{"formula": "TaTiGeSi3", "sg": "C222", "xc": "PET-OMat-S (machine-learned potential)", "heat of formation [eV atom⁻¹]": -0.46}
{"formula": "AlInSb2", "sg": "R3m", "case": "(0001)-plane biaxial strain: +1.5%, cell clamped out of plane", "xc": "DFT (PBEsol)", "mean NN distance [angstrom]": 2.729, "shortest In nearest-neighbour distance [angstrom]": 2.811, "first-shell In bond distance (max.) [angstrom]": 2.839}
{"formula": "GaIn3O6", "sg": "R3", "case": "+1% isotropic strain within the (0001) plane", "xc": "DFT (PBEsol)", "strain perpendicular to the (0001) plane [%]": -0.976}
{"formula": "TiSn2Se6", "sg": "C2/m", "case": "-0.5% uniaxial strain along [010]", "xc": "PBE+D3(BJ)", "first-shell Ti bond distance (max.) [angstrom]": 2.587, "average Poisson strain [%]": 0.170}
{"formula": "NiCoTe2", "sg": "P-3m1", "case": "uniaxial [0001] strain of +2%", "xc": "DFT (PBE)", "frequency of the lowest Γ-point optical mode (negative values denote imaginary frequencies) [cm-1]": 95.43}
{"formula": "Au2PbO4", "sg": "I41/a", "xc": "DFT (PBEsol)", "heat of formation [eV atom⁻¹]": -0.46}
{"formula": "AlInAs2", "sg": "R3m", "case": "at a pressure of 8 GPa", "xc": "GW (G0W0 from PBEsol)", "calculated electronic band gap [eV]": 1.45}
{"formula": "PbTiO3 (lead(II) titanate)", "sg": "Amm2", "xc": "DFT (r2SCAN)", "E − E(Pm-3m) [meV/atom]": -14.51}
{"formula": "ZnPtNb4", "sg": "C2/m", "xc": "DFT (LDA)", "ρ [g cm⁻³]": 10.74, "mean NN distance [angstrom]": 2.769, "a-axis lattice constant [angstrom]": 9.651, "cell parameter along the b axis [angstrom]": 3.678, "length of lattice vector c [angstrom]": 5.763, "interaxial angle β in the conventional cell [°]": 107.2}
{"formula": "β-zirconium monosilicide", "case": "-1.5% isotropic strain within the (010) plane", "xc": "DFT (LDA)", "mean atomic volume [Å^3/atom]": 16.5, "experimental value": "unstrained ZrSi (Cmcm): volume 17.49 Å³/atom (diffraction)"}
{"formula": "BaCaTi2O6", "sg": "P4/mmm", "xc": "AM05", "calculated smallest direct gap [eV]": 2.020}
{"formula": "BiNiO3 (bismuth nickel oxide)", "sg": "R3c", "case": "spin-polarized, FM", "xc": "RPBE", "remark": "doubtful", "mean atomic volume [Å^3/atom]": 12.2}
{"formula": "ZnMgO2", "sg": "P3m1", "xc": "rigid-ion Morse (force field)", "VRH shear modulus G [GPa]": 34.33, "Hill Young's modulus EH [GPa]": 94.85, "E − E(P-4m2) [meV/atom]": -21.08, "polycrystalline Poisson's ratio ν (Hill average)": 0.382, "longitudinal sound speed in the polycrystalline material [km/s]": 6.483, "polycrystalline shear wave velocity [km/s]": 2.837}
{"formula": "CoMoSi", "sg": "F-43m", "case": "at the lattice parameters of HfCoSi", "xc": "DFT (LDA)", "magnetic moment per atom [μ_B/atom]": 0.18}
{"formula": "Sn3SiGe4", "sg": "P3m1", "case": "-3.6% isotropic strain within the (11-20) plane", "xc": "DFT (PBEsol)", "strain energy [meV/atom]": 25.78, "⟨σ∥⟩ (tension positive) [GPa]": -3.978}
{"formula": "Pd2RuV3As3", "sg": "Cm", "xc": "DFT (PBE)", "mean atomic volume [Å^3/atom]": 15.2}
{"formula": "ZrZnO2Se", "sg": "P4/mmm", "xc": "DFT (PBEsol)", "ρ [g cm⁻³]": 4.988, "mean NN distance [angstrom]": 2.313, "a-axis lattice constant [angstrom]": 3.969, "length of lattice vector c [angstrom]": 5.656, "average distance from the Zn site to its 4 nearest neighbors [angstrom]": 2.806}
{"formula": "Pb2SnTiO6", "sg": "P4mm", "xc": "PBEsol+U", "calculated smallest direct gap [eV]": 2.210}
{"formula": "ScGa2InN4", "sg": "P3m1", "xc": "DFT (PBE)", "ρ [g cm⁻³]": 5.435, "mean NN distance [angstrom]": 2.026, "a-axis lattice constant [angstrom]": 3.384, "length of lattice vector c [angstrom]": 10.94, "average distance from the Sc site to its 4 nearest neighbors [angstrom]": 2.075}
{"formula": "Sb2O5 (antimonic oxide)", "sg": "P21/c", "xc": "DFT (r2SCAN)", "remark": "doubtful", "hole conductivity effective mass (directional harmonic mean) [m_e]": 1.234}
{"formula": "NbSi4C3Ge2", "sg": "P3m1", "xc": "optB86b-vdW", "calculated electronic band gap [eV]": 0.00}
{"formula": "Ba2TiRuO6", "sg": "Pmm2", "case": "+0.75% shear strain between [010] and [100]", "xc": "DFT (PBEsol)", "mean NN distance [angstrom]": 2.141, "shortest Ti nearest-neighbour distance [angstrom]": 1.961, "first-shell Ti bond distance (max.) [angstrom]": 2.007}
{"formula": "ZnAl2Se4 (zinc aluminum selenide)", "sg": "Fd-3m", "xc": "PET-OMAD-S (machine-learned potential)", "incompressibility [GPa]": 72, "experimental value": "ZnAl2Se4 (defect chalcopyrite, I-4): bulk modulus 43.7 GPa (second-order Birch-Murnaghan fit, high-pressure X-ray diffraction)"}
{"formula": "Sn2ZrHfO8", "sg": "P-4m2", "xc": "DFT (PBEsol)", "frequency of the lowest Γ-point optical mode (negative values denote imaginary frequencies) [cm-1]": 38.61, "average high-frequency dielectric constant": 4.200, "orientationally averaged refractive index in the long-wavelength limit": 2.049, "birefringence (ne − no)": 0.010}
{"formula": "HfSiC2", "sg": "P63mc", "xc": "DFT (PBEsol)", "mean atomic volume [Å^3/atom]": 13.0}
{"formula": "Mg2GeSiO6", "sg": "R3", "xc": "DFT (LDA)", "electron effective mass m* [m_e]": 0.41}
{"formula": "SnCs2GeBr3Cl3", "sg": "Pmmm", "case": "-3% isotropic strain within the (001) plane", "xc": "PET-OMAD-S+D3(BJ) (machine-learned potential)", "mean atomic volume [Å^3/atom]": 30.2}
{"formula": "SiC", "sg": "P3m1", "xc": "DFT (r2SCAN)", "N(E) within ~0.2 eV of EF [states/eV per atom]": 0.243}
{"formula": "MoTi2C2Si", "sg": "P-6m2", "xc": "AM05", "mean atomic volume [Å^3/atom]": 11.6}
{"formula": "Ge3SiO8", "sg": "Pmm2", "xc": "MACE-MPA-0 (machine-learned potential)", "total energy with respect to the Immm-ordered phase [meV/atom]": 3.492}
{"formula": "zinc-blende SiGe", "xc": "DFT (r2SCAN)", "heat of formation [eV atom⁻¹]": 0.02}
{"formula": "MoW2GeSi5", "sg": "Cm", "xc": "rev-vdW-DF2", "remark": "doubtful: it includes the strain energy of another functional's geometry", "heat of formation [eV atom⁻¹]": -0.26}